DFT results

formula & space group & functional & bulk elastic modulus [GPa] & experiment \\
\hline
rock-salt tin monoselenide & Fm$\bar{3}$m, No. 225 & LDA & 63 & SnSe (alpha-SnSe, GeS type, orthorhombic Pnma): bulk modulus 31.1 GPa (synchrotron powder XRD in DAC) \\
Ti$_{3}$Ta$_{2}$NbV$_{3}$Ru$_{3}$ & Cmm2, No. 35 & PET-OMat-S (machine-learned potential) & 186 & - \\
hcp copper & - & PET-OMAD-S (machine-learned potential) & 151 & Cu (fcc, Fm-3m): bulk modulus 140 GPa \\
Ag$_{2}$NiAl$_{3}$ & P4/mmm, No. 123 & GGA-PBEsol & 126 & - \\
InGa3AlAs5 & Imm2 & GGA-PBEsol & 67 & - \\
ordered Ta$_{2.5}$Nb$_{0.5}$Ru & I4/mmm, No. 139 & PET-OMAD-S (machine-learned potential) & 211 & - \\
CsCO$_{3}$ & R$\bar{3}$c, No. 167 & HISS & 12 & - \\
Ca$_{2}$CdNi$_{2}$ & Immm, No. 71 & PET-OMat-S (machine-learned potential) & 56 & - \\